spinel ZnIn2O4 in Fd-3m | HSEsol | theoretical lowest direct bandgap 3.01 eV | theoretical density 6.88 g/cc | decomposition energy (negative if stable) 32 meV atom⁻¹
MgFeGe (magnesium iron germanide) in P4/nmm | DFT (r2SCAN) | magnetization M 0.84 μ_B/atom
BaPd2Sb2 (barium palladium antimonide) in P4/nmm, neutral antimony monovacancy | DFT (r2SCAN) | vacancy-induced change in total magnetic moment 0.00 μ_B
(103) ordered AgCd0.5Zn0.5 surface in P4/mmm | r²SCAN+rVV10 | workfunction 4.46 eV
ZnInGaO4 (IGZO) in R3m | r²SCAN+rVV10 | E_f -1.93 eV/atom
SrAgGe2 (strontium silver germanide) in Pnma, neutral silver monovacancy | DFT (r2SCAN) | vacancy-induced change in total magnetic moment 0.00 μ_B
HoCrB4 (holmium chromium boride) in Pbam | hybrid DFT (HSE06) | theoretical density 7.40 g/cc | decomposition energy (negative if stable) -136 meV atom⁻¹
Y6N5 in C2/m | DFT (r2SCAN) | magnetization M 0.00 μ_B/atom
RuBe3 intermetallic in I4/mmm, (112) slab | RPBE | H adsorption energy (RPBE) -0.52 eV | adsorption energy of OH calculated with the RPBE functional -0.98 eV | energy of adsorption of H minus that of OH using the Hammer–Hansen–Nørskov revised PBE (RPBE) functional 0.46 eV
stannite-type Cu2HgSnSe4 | DFT (r2SCAN) | volume per atom 24.7 Å³ per atom; vs experimental value: volume 24.25 Å³/atom (diffraction)
Sm2Cd7 intermetallic in P-3m1 | DFT (r2SCAN) (remark: 4f levels left out) | theoretical band-gap energy 0.00 eV
Fe4CoAl5 intermetallic in P4/mmm | DFT (r2SCAN) | spin polarization of the current (negative for minority spin) 0.00 % | ωp,min over all directions 2.64 eV | highest Drude plasma frequency along any direction 2.85 eV | resistivity–mean free path product 27.8 10⁻¹⁶ Ω m² | best-axis ρλ product 23.9 10⁻¹⁶ Ω m² | ρ0λ along the worst transport axis 40.9 10⁻¹⁶ Ω m²
Bi3Te2Se2 in C2/m, (20-1) surface | r²SCAN+rVV10 | workfunction 4.05 eV
(321) ordered Sn0.5Ge0.5O2 surface in I41md | DFT (r2SCAN) | surface energy σ 1.31 J/m^2
perovskite-type SmRh3B | DFT (r2SCAN) (remark: 4f moments left out; the magnetic order is undecided) | maximum local magnetic moment 0.21 μ_B | magnetisation μ0M 0.09 T | magnitude of the spin polarisation P at the Fermi energy 8 % | FM stabilisation energy against the most favourable competing order 3 meV per magnetic atom
Ba2ZnTeO6 in Fm-3m | DFT (PBEsol) | magnetization M 0.00 μ_B/atom